In5Cl9 (R-3c): calculated and measured properties

Lattice constant a. Calculations give 12.24 Å with PBEsol. In the lab it is 12.343 Å (diffraction).

Volume. Calculations give 31.86 Å³/atom with PET-OMat-S (machine-learned potential), 26.96 Å³/atom with PET-OMAD-S (machine-learned potential), 26.87 Å³/atom with PBEsol and 26.78 Å³/atom with r²SCAN+rVV10. Experiment gives 28.01 Å³/atom (diffraction).

Lattice constant c. Calculations give 17.4 Å with PBEsol. Measurements give 17.831 Å (diffraction).